Simulation summary

Task: estimate the GLLB-SC result for zinc-blende cadmium selenide.
Answer: reciprocal of the direction-averaged inverse hole effective mass 0.235 m0
In experiments on CdSe (P63mc), the hole mass is 0.6 m_e (density-of-states).

Q: What does DFT (PBEsol) give for ZrTiMo4N6 (P-3m1, trigonal)?
A: The electronic DOS in a window of about ±0.4 eV centered on the Fermi energy is 0.364 states/eV per atom.

Task: estimate the PET-MAD-S 1.6 (machine-learned potential) result for LuAuPF (R3m, rhombohedral).
Answer: volume per atom 16.4 A^3/atom

Task: estimate the DFT (PBE) result for delafossite CuRhO2 (R-3m, rhombohedral) (+2.4% biaxial strain in the (0001) plane).
Answer: cell parameter a 3.197 Å, length of lattice vector c 16.85 Å, mass density 6.628 g/cm³, avg. NN distance rNN 1.905 Å, shortest center-to-vertex distance in the O coordination polyhedron 1.846 Å and longest O bond length in the first coordination shell 2.082 Å
Experiment gives unstrained CuRhO2 (R-3m) a = 3.08, c = 17.09 Å.

Q: What does r2SCAN+rVV10 give for Mg2Cu3O5 (Imm2, orthorhombic) (remark: doubtful: it includes the strain energy of another functional's geometry)?
A: The E_form is -1.49 eV/atom.

Q: What does DFT (PBEsol) give for Li2NaGa2 (I4/mmm) (remark: doubtful)?
A: The cell parameter a is 4.882 Å.

Task: estimate the PBE+U result for Rb2CaV4O12 (I-4, tetragonal).
Answer: magnetic moment per atom 0.00 μ_B/atom

Q: What does LDA (VWN) give for a sheet of Bi2S3?
A: The reciprocal of the direction-averaged inverse hole effective mass is 1.468 m0.

Task: estimate the DFT (PBEsol) result for AgSe3 (Im-3m).
Answer: E_form -0.01 eV/atom

Task: estimate the DFT-LDA result for alpha-Ta2C (P-3m1) (-2.4% biaxial strain in the (0001) plane) (remark: without LO-TO splitting).
Answer: ω_max(Γ) 715 cm-1

Q: What does DFT-LDA give for wurtzite ZnSe (P63mc)?
A: The calculated min. direct gap is 1.133 eV.
In the lab, it shows a band gap of 2.83 eV (wurtzite).

Q: What does r2SCAN meta-GGA give for hcp tin (remark: doubtful: it includes the strain energy of another functional's geometry)?
A: The total-energy difference E − E_Pm-3m is 104.8 meV atom⁻¹.

Q: What does DFT (PBE) give for La2YAlO6 (P4/mmm, tetragonal)?
A: The calculated bandgap is 1.88 eV.

Task: estimate the r2SCAN meta-GGA result for NaAuBr2 (R-3m, rhombohedral).
Answer: mass density 6.260 g/cm³, avg. NN distance rNN 2.916 Å, cell parameter a 4.239 Å, length of lattice vector c 19.42 Å and average distance from the Na site to its 6 nearest neighbors 2.971 Å

Task: estimate the rev-vdW-DF2 result for RhAl3 (Pm-3m).
Answer: E_form -0.42 eV/atom

Task: estimate the DFT (PBE) result for YAlO3 (yttrium orthoaluminate) (R32, rhombohedral) (-2% uniaxial strain along [0001]).
Answer: electron band mass 0.51 m0